First-principles data

We ran mTASK on the (10-11) surface of CaBe2P2 in P-3m1 (8.7 Å film) and found that its calculated minimum direct energy gap is 2.225 eV.

We ran r²SCAN on Ti substituting for Zr (site 1 of 3) in Zr5Ga2C3 in C2/m (1 in 15) and found that its density of states within about 0.4 eV of the Fermi energy is 0.300 states/eV per atom.

We ran GGA-PBEsol on beta-O3Te and found that its optical transition energy (median) is 6.386 eV.

We ran GGA-PBEsol on ErCoIn5 intermetallic in P4/mmm and found that its spin polarization ratio near the Fermi energy is -66.25 % and its maximum local spin moment is 2.457 μB.

When the hafnium cobalt tin antimonide Hf8Co4Sn3Sb in Cm is calculated with PET-OMat-S (machine-learned potential), the isotropic aggregate VS is 1.864 km/s and the θD^el is 231.3 K.

When a neutral missing Cu atom (next to 4 Co, 6 Cu and 2 Pt) in Co2PtCu5 intermetallic in Cmmm (32-site supercell, all Δμ = 0 relative to the elemental phases) is calculated with HSE (remark: doubtful: it includes the strain energy of another functional's geometry), the defect formation energy is 1.04 eV.

We ran GGA-PBEsol on the hafnium zirconium aluminum nitride Hf2ZrAlN in Cmc2_1 and found that its formation energy from the elements is -1.04 eV/atom.

When a F dopant on an O site (site 4 of 8) in hafnium niobium titanium oxide HfNb2TiO8 in Pm (1 out of 16) is calculated with GGA-PBEsol (remark: doubtful), the ΔE_sub is 0.83 eV.

When a neutral missing Se atom (next to 4 Pb and 2 Sn) in Pb2S2SeSn in Pm (simulation box of 24 atoms) is calculated with HSE, the calculated occupied-unoccupied gap is 0.000 eV.

When a neutral missing Hf atom in hafnium platinum sulfide Hf2PtS6 in P-3m1 (36-site supercell, all Δμ = 0 relative to the elemental phases) is calculated with vdW-DF-cx (remark: doubtful: it includes the strain energy of another functional's geometry), the defect formation energy is 8.93 eV.

In the lab, USSe (Pnma) shows a net moment of 0.363 μB/atom (at 2 K, by SQUID magnetometry, on a single crystal). When USSe in Pnma is calculated with r²SCAN, the net magnetization is 0.67 μ_B/atom.

We ran r²SCAN on a Mo dopant on a Ta site in TiTaNbRh intermetallic in F-43m (1 out of 8) and found that its ΔE_sub is 0.27 eV.

We ran vdW-DF2 on a neutral missing P atom in LiMnO4P in Cmcm (simulation box of 28 atoms) (remark: not the ground state) and found that its calculated width of the largest electronic gap close to EF is 0.500 eV and its calculated occupied-unoccupied gap is 0.048 eV.

We ran TPSS on BiBrSe in P3m1 and found that its electron effective mass is 0.35 m_0.

When a two-dimensional crystal of mercury bromide HgBr2 in P-3m1 (1 ML) is calculated with PET-OMat-S+D3(BJ) (machine-learned potential), the cleaving energy is 0.20 J/m².

We ran r²SCAN on a neutral missing Cd atom in magnesium cadmium zinc sulfide MgCdZn4S6 in R3 (simulation box of 48 atoms) and found that its average outward relaxation of the first-neighbor shell around the defect is -0.147 angstrom and its largest host-atom relaxation distance is 0.163 angstrom.